Computed values

According to PBEsol+DMFT, trigonal VHfTe4 in P-3m1 (2 + 2 superlattice) has a maximum dynamically screened moment of a d shell in the paramagnetic state of 1.669 μ_B, a maximum equal-time d-shell moment of 2.366 μ_B and a quasiparticle mass enhancement 1/Z of 2.621.
According to MS1, trigonal AlY3Mg2 in P-3m1 has a density of electronic states g(E) within roughly 0.4 eV on either side of the Fermi level of 0.768 states/eV per atom.
At the DFT (LDA) level, monoclinic Na4SiGeO6 in Cm (1 + 1 superlattice) shows an effective mass of electrons of 0.45 m_e.
At the r2SCAN+D3(BJ) level, TaNbPt2Se6Te2 in P3m1 (2 + 2 superlattice) shows a heat of formation of -0.6 eV per atom.
At the BLYP level, trigonal BiCuPtBa2Sb in P3m1 (2 + 2 superlattice) (remark: doubtful: the k-mesh, or the interpolation on it, may be too coarse) shows a density of electronic states g(E) within roughly 0.4 eV on either side of the Fermi level of 0.492 states/eV per atom.
According to TM, cubic WTa in Pm-3m has a density of electronic states g(E) within roughly 0.4 eV on either side of the Fermi level of 0.759 states/eV per atom.
According to r2SCAN+D3(BJ), monoclinic PtZrSSe3 in Cm has a heat of formation of -1.0 eV per atom.
According to rVV10, trigonal PtNiO4 in P-3m1 (1 + 1 superlattice) has an average volume per atom of 11 A^3/atom.
According to DFT-r2SCAN, orthorhombic SnVO4 in Cmmm (1 + 1 superlattice) has a total magnetic moment per atom of 0.2 μB per atom.
According to WC, Ir2Co2SiGe in P4mm (1 + 1 superlattice) has a total magnetic moment per atom of 0.3 μB per atom.
At the HISS level, rhombohedral Sc2CdO in R-3m shows a calculated electronic band gap of 0.0 eV.
According to B3PW91, In2AsP in Cm has a calculated electronic band gap of 1.1 eV.
According to DFT-PBEsol, hexagonal NbTaB4 in P6/mmm (1 + 1 superlattice) has a density of electronic states g(E) within roughly 0.4 eV on either side of the Fermi level of 0.321 states/eV per atom, a GH of 216.4 GPa, a Young's modulus E in the Hill approximation of 526.8 GPa, a c11 of 620.5 GPa, a c13 of 198.9 GPa and a c33 of 479.6 GPa.
According to HSE06+D3(BJ), joséite-B (Bi4Te2S) has a heat of formation of -0.2 eV per atom.
According to DFT-r2SCAN, rhombohedral Pb2Sn2SSeTe2 in R-3m (4 + 4 superlattice) (remark: doubtful) has a hole conductivity effective mass (directional harmonic mean) of 0.090 m_e.
According to DFT-HSE06, Ag2Au in P-3m1 (remark: doubtful: it includes the strain energy of another functional's geometry) has a heat of formation of 0.0 eV per atom.
According to DFT-r2SCAN, La2CoPdGe4Si2 in P4mm (2 + 2 superlattice) has a density of electronic states g(E) within roughly 0.4 eV on either side of the Fermi level of 0.325 states/eV per atom.
According to DFT-PBEsol, trigonal GaAlAu4Mg2 in P-3m1 (1 + 1 superlattice) has a density of electronic states g(E) within roughly 0.4 eV on either side of the Fermi level of 0.223 states/eV per atom.
According to DFT-HSE06, hexagonal SnCu3 in P6_3/mmc has a density of electronic states g(E) within roughly 0.4 eV on either side of the Fermi level of 0.212 states/eV per atom.
According to DFT-PBEsol, orthorhombic Cd2BeSSe2 in Imm2 has an average volume per atom of 23 A^3/atom.
At the MACE-MPA-0 (machine-learned potential) level, Na2TiCrSe4 in P2/m shows an average volume per atom of 22 A^3/atom.
According to DFT-PBEsol, trigonal BiSnTl in P3m1 has an incompressibility of 46 GPa.
At the DFT-PBEsol level, InGa2P2Sb in Imm2 shows a heat of formation of -0.2 eV per atom.
At the DFT-r2SCAN level, Heusler SnCo2Ti shows an average volume per atom of 14 A^3/atom. Experiment gives it a volume of 14.02 Å³/atom (diffraction).